compound; space group; case; theory; remark; result; lab value
YbCoIn5; P4/mmm; -; r²SCAN; -; formation energy -0.28 eV per atom; -
Ba4Bi3; I-43d, no. 220; -; r²SCAN+rVV10; -; "density 6.57 g/cm³; energy above the convex hull of competing phases 22 meV per atom; cohesive energy of the solid 3.53 eV per atom; density of states at the Fermi level 1.05 per eV per atom"; -
MgGa2S4; I-4, no. 82; -; HSE; -; calculated energy band gap 3.84 eV; -
AuPS4; C2/c, no. 15; -; r²SCAN; -; net spin moment 0.00 μ_B/atom; -
CaTiN2; P4/nmm; -; HSE; -; calculated energy band gap 1.94 eV; -
Mg24Al5; I-43m, no. 217; -; GGA-PBEsol; -; net spin moment 0.00 μ_B/atom; -
CsNO3; R3m; -; HSE; relaxed again to a c axis 33% longer than its try's; "Heyd–Scuseria–Ernzerhof (HSE06) bulk modulus B 11 GPa; HSE06 shear modulus G 5 GPa; modulus of elasticity (HSE06) 12 GPa"; CsNO3 (P31): bulk modulus 19.2 GPa
CsCaCl3; Cmcm; -; GGA-PBE; -; volume per atom 32.5 Å3/atom; -
K3VS4; Cmc21; -; r²SCAN+rVV10; -; volume per atom 27.3 Å3/atom; K3VS4 (Pnma): volume 27.56 Å³/atom (diffraction)
Hg2BF4; P-3m1, no. 164; -; r²SCAN; -; "density 5.70 g/cm³; energy above the convex hull of competing phases 8 meV per atom; cohesive energy of the solid 3.69 eV per atom"; -
Mg2NCl; R-3m; -; PBEsol, quasi-harmonic to first order; -; "average linear thermal expansion coefficient at 300 K (PBEsol) 17.2 ×10⁻⁶ K⁻¹; PBEsol mean coefficient of linear thermal expansion (CLTE) between 300 and 1000 K 18.9 ×10⁻⁶ K⁻¹; thermodynamic Gruneisen parameter γ_th from PBEsol at T = 300 K 1.72; α_V B_T (300 K, PBEsol) 4.20 MPa/K"; -
Li2SeO4·H2O; P21; -; r²SCAN+rVV10; -; net spin moment 0.00 μ_B/atom; -
RbBa2Nb3O10; P1, no. 1; -; r²SCAN; -; "density 5.66 g/cm³; energy above the convex hull of competing phases 31 meV per atom; cohesive energy of the solid 6.30 eV per atom"; -
Rb3Ca2Br7; I4/mmm, no. 139; -; G0W0@r²SCAN; -; calculated difference between the direct and fundamental G0W0 band gaps without excitonic effects 0.25 eV; -
NiTcCl6; R-3; -; r²SCAN+rVV10; -; volume per atom 20.4 Å3/atom; -
BaNi2As4; Immm, no. 71; -; r²SCAN; -; "density 6.25 g/cm³; energy above the convex hull of competing phases 53 meV per atom; cohesive energy of the solid 3.81 eV per atom; density of states at the Fermi level 0.27 per eV per atom"; -
Ti4Ru7Sn4; P-43m, no. 215; -; HSE; -; calculated energy band gap 0.00 eV; -
Ba2Cr3NiAs4; P-1, no. 2; -; r²SCAN; -; "density 5.83 g/cm³; cohesive energy of the solid 3.79 eV per atom; density of states at the Fermi level 0.53 per eV per atom"; -
YCo4In; F-43m, no. 216; -; r²SCAN; -; "density 8.20 g/cm³; energy above the convex hull of competing phases 111 meV per atom; cohesive energy of the solid 4.34 eV per atom; density of states at the Fermi level 1.15 per eV per atom"; -
pyrochlore Cd2Ta2O7; -; -; HSE; -; calculated energy band gap 3.65 eV; band gap 3.35 eV
Tb2IrAl4Si2; I4/mmm, no. 139; -; GGA-PBE; 4f moments left out; net spin moment 0.00 μ_B/atom; -
U2BC; P21/m, no. 11; no spin; r²SCAN; -; "density 14.85 g/cm³; cohesive energy of the solid 6.35 eV per atom; density of states at the Fermi level 1.651 per eV per atom"; -
Rb2BiTaO6; R-3m; -; r²SCAN; -; "density 7.80 g/cm³; energy above the convex hull of competing phases 58 meV per atom; cohesive energy of the solid 4.88 eV per atom"; -
BiF5; I4/m, no. 87; -; r²SCAN+rVV10; -; net spin moment 0.00 μ_B/atom; -
TaRhPt; Imm2; -; r²SCAN; -; "density 17.17 g/cm³; energy above the convex hull of competing phases 61 meV per atom; cohesive energy of the solid 7.01 eV per atom; density of states at the Fermi level 0.60 per eV per atom"; -
MnAlCl5; C2/c, no. 15; -; r²SCAN+U; -; "current spin polarization along the optimal direction 0.0 %; largest altermagnetic band splitting 0.00 eV; average altermagnetic spin splitting 0.000 eV; altermagnetic (AM) stabilisation energy ΔE = min(E_non-AM) − min(E_AM) -0.3 meV per magnetic atom"; -
CsLaZnTe3; Cmcm; -; r²SCAN; -; calculated energy band gap 1.97 eV; band gap 2.12 eV (orthorhombic, approximate)
CrCl3; C2/m; -; r²SCAN+rVV10; the magnetic order is undecided; net spin moment 0.75 μ_B/atom; CrCl3 (rhombohedral low-temperature phase, R-3): saturation moment per atom 0.75 μB (in a saturating field, 2 K, magnetization)
U4Os7Ge6; Im-3m, no. 229; -; GGA-PBE; -; "density 15.58 g/cm³; energy above the convex hull of competing phases -116 meV per atom; cohesive energy of the solid 6.60 eV per atom; density of states at the Fermi level 1.37 per eV per atom"; -
VRe4N3; P-6m2, no. 187; -; r²SCAN; -; net spin moment 0.00 μ_B/atom; -
ZnBr2; R-3m, no. 166; -; r²SCAN+rVV10; -; formation energy -0.97 eV per atom; ZnBr2 (I41/acd): formation enthalpy -328.7 kJ/mol (298 K)
Mg8Mn2Ge5; I4/m; -; r²SCAN+rVV10; -; formation energy -0.29 eV per atom; -